crystal & symmetry & system & theory & remark & result & measured \\
\hline
intermetallic TiZnIn2 & P4/mmm, No. 123 & - & mBEEF & - & DOS within ~0.2 eV of EF 0.318 states/eV per atom; average Fermi velocity 6.294 10⁵ m/s & - \\
BaLaAuS2Se & Cmcm & - & r²SCAN+D4 & - & electron effective mass m* 0.88 m0 & - \\
vanadium tin sulfide (VSn2S6) & R-3, No. 148 & cell parameters taken from ZrSn2S6 & rVV10 & - & DOS within ~0.2 eV of EF 0.482 states/eV per atom & - \\
Al3 As1 In1 Sb3 & Cm, No. 8 & - & DFT-r2SCAN & - & directional harmonic mean hole mass ⟨1/mh*⟩⁻¹ 0.177 m0 & - \\
intermetallic Ca2AuIn & P4/mmm, No. 123 & - & rev-vdW-DF2 & doubtful & average Fermi velocity 5.287 10⁵ m/s & - \\
cubic ZrO2 & Fm-3m & - & DFT (LDA) & - & V/N 11 Å3/atom & volume 10.99 Å³/atom (diffraction) \\
intermetallic VNi6Bi & P4/mmm, No. 123 & -3% equibiaxial strain in (001) & DFT-PBEsol & - & V/N 12 Å3/atom & - \\
tetragonal barium molybdate & - & - & DFT-PBEsol & - & enthalpy of formation -2.6 eV per atom & formation enthalpy -1550 kJ/mol (scheelite, tetragonal, powder, 298.15 K, solution calorimetry) \\
SbAsOS2 & Cmc21 & - & r²SCAN+D3(BJ) & - & electron effective mass m* 0.51 m0 & - \\
rubidium sodium aluminum hydride (Rb2NaAlH6) & Fm-3m, No. 225 & - & SevenNet-0 (machine-learned potential) & - & polycrystalline shear modulus in the Voigt-Reuss-Hill approximation 13.11 GPa; E_Hill 33.06 GPa; elastic tensor component C11 36.34 GPa; elastic tensor component C12 16.34 GPa; elastic tensor component C44 15.72 GPa; isotropic Poisson ratio (VRH) 0.261 & - \\
Ga4AsSb3 & P3m1 & - & PET-OMat-S (machine-learned potential) & without LO-TO splitting & highest Γ-point phonon frequency 233 cm-1 & - \\
SrGaH5 & F-43m & - & MS2 & doubtful: it includes the strain energy of another functional's geometry & enthalpy of formation -0.2 eV per atom & - \\
sodium gallium arsenide (NaGaAs) & C2/m, No. 12 & under 3 GPa pressure & DFT-PBEsol & without LO-TO splitting & highest Γ-point phonon frequency 273 cm-1 & - \\
niobium zinc carbide (Nb2ZnC) & P63/mmc, No. 194 & +1% equibiaxial strain in (10-10) & DFT-HSE06 & without LO-TO splitting & highest Γ-point phonon frequency 684 cm-1 & - \\
KRbLaYTe4 & P2/m & +0.8% biaxial strain in the (001) plane & SOGGA & - & V/N 37 Å3/atom & - \\
intermetallic Li3Tl & Fm-3m, No. 225 & under 3 GPa pressure & DFT (LDA) & - & DOS within ~0.2 eV of EF 0.347 states/eV per atom; average Fermi velocity 9.125 10⁵ m/s & - \\